4H-SiC, Ti<sub>Si</sub> defect (site 1 of 2), 6.25% Ti; DFT-HSE06; theoretical width of the largest electronic gap close to E<sub>F</sub> 3.192 eV; theoretical HOMO-LUMO energy gap ΔE<sub>HL</sub> 3.192 eV [measured: undoped SiC (4H, P63mc): band gap = 3.2 eV (scanning tunnelling spectroscopy)]